Computed values

Q: What does MS-B86bl give for CrB-type SrSi (space group Cmcm)?
A: The volume is 28 Å3/atom.
When SrSi (Cmcm) is measured, the volume is 27.64 Å³/atom (diffraction).

Q: What does MACE-MPA-0 (machine-learned potential) give for the copper mercury indium telluride CuHg2InTe4 (space group Cm) ((010) biaxial strain, ε∥ = +3.6%, ε⊥ = 0)?
A: The lowest ω_opt(Γ) (< 0 if imaginary) is 20.66 cm⁻¹.

Q: What does vdW-DF2 give for Hf4ZnC2S (space group P-6m2) (on the lattice of Hf4ZnN2S)?
A: The density of states within about 0.2 eV of the Fermi energy is 0.525 states/eV per atom.

Q: What does r2SCAN meta-GGA give for the cesium sodium tantalum oxide Cs2NaTa3O9 (space group P-3m1) (remark: without LO-TO splitting)?
A: The highest phonon wavenumber at q = 0 (without LO–TO splitting) is 835 cm⁻¹.

Q: What does SCAN+rVV10 give for the lead cadmium sulfide PbCdS2 (space group Amm2)?
A: The volume is 24 Å3/atom.

Q: What does HSEsol give for MgPb2ZnSe4 (space group P-42m)?
A: The volume is 31 Å3/atom.

Q: What does MS-B86bl give for the cesium sodium sulfide CsNaS (space group P-6m2)?
A: The volume is 34 Å3/atom.
Experiment gives CsNaS (P4/nmm) a volume of 30.43 Å³/atom (diffraction).

Q: What does r2SCAN meta-GGA give for Nb2O5 (space group C2/m)?
A: The maximum first-shell bond length around niobium is 2.138 Å.

Q: What does SCAN give for MnAu2GeSe4 (space group I-42m)?
A: The net magnetic moment μ is 0.6 μB/atom.

Q: What does GGA-PBEsol give for strontium carbide (space group C2/m)?
A: The mean bond length between the Sr site and its 9 nearest neighbours is 2.868 Å.

Task: estimate the PET-OMat-S (machine-learned potential) result for the tungsten tantalum carbide W2Ta2C3 (space group C2/m).
Answer: G_Hill 149.9 GPa, modulus of elasticity (Hill average) 381.9 GPa, Poisson's ratio (Voigt–Reuss–Hill average) 0.274, speed of sound (longitudinal, polycrystalline) 5.630 km/s, polycrystalline transverse sound velocity 3.142 km/s and θD from the mean sound velocity 455.4 K

Task: estimate the HSE06 hybrid DFT result for the cesium lithium nickel fluoride CsLiNiF6 (space group P312).
Answer: calculated band-gap energy 4.6 eV

Task: estimate the PBEsol+SOC result for the sodium manganese tin bromide Na2MnSnBr6 (space group R3).
Answer: calculated band-gap energy 1.6 eV

Task: estimate the r2SCAN+D4 result for the zinc silver chloride ZnAgCl3 (space group P-31m).
Answer: electron effective mass 0.35 m₀

Task: estimate the GGA-PBEsol result for intermetallic Nb2MoPt (space group P4/mmm).
Answer: ρ × λ (directional average) 7.659 10⁻¹⁶ Ω m², basal-plane ρλ 8.076 10⁻¹⁶ Ω m², ρλ along the c-axis 6.943 10⁻¹⁶ Ω m², Poisson's ratio (Voigt–Reuss–Hill average) 0.369, speed of sound (longitudinal, polycrystalline) 5.186 km/s and polycrystalline transverse sound velocity 2.360 km/s

Task: estimate the GGA-PBEsol result for the vanadium silicide V5Si (space group R-3m).
Answer: E_f -0.2 eV atom⁻¹

Q: What does HSEsol give for Ga4InAlP2As4 (space group C222)?
A: The bulk modulus B0 is 80 GPa.

Q: What does SCAN+rVV10 give for the iridium silicide Ir2Si (space group Fm-3m)?
A: The volume is 14 Å3/atom.

Task: estimate the r2SCAN meta-GGA result for Cu2SrGeS2Se2 (space group C2).
Answer: calculated minimum vertical band gap 1.161 eV

Task: estimate the HSE06 hybrid DFT result for the magnesium copper indium telluride MgCuInTe3 (space group Cm).
Answer: calculated band-gap energy 1.4 eV

Task: estimate the GGA-PBEsol result for ordered CdSn0.5Si0.5P2 (space group I-4) (+1.2% equibiaxial strain in (110)).
Answer: strain energy per atom 2.752 meV per atom and mean in-plane normal stress in the tension-positive convention 1.592 GPa

Q: What does HSE06 hybrid DFT give for NiPtF6 (space group R-3)?
A: The volume is 13 Å3/atom.
Measurements on it find a volume of 12.00 Å³/atom (diffraction).

Task: estimate the PET-OMat-S (machine-learned potential) result for intermetallic YZrIr2Al (space group I-4m2).
Answer: lowest ω_opt(Γ) (< 0 if imaginary) 86.27 cm⁻¹

Task: estimate the HISS result for stannite SnHgCu2S4 (-2% uniaxial deformation along [110]).
Answer: calculated minimum vertical band gap 1.439 eV, strain energy per atom 2.260 meV per atom and applied uniaxial stress (σ > 0 for tension) -1.681 GPa
As measured, unstrained SnHgCu2S4 (I-42m) has a band gap of 0.83 eV (powder, UV/Vis/NIR diffuse reflectance).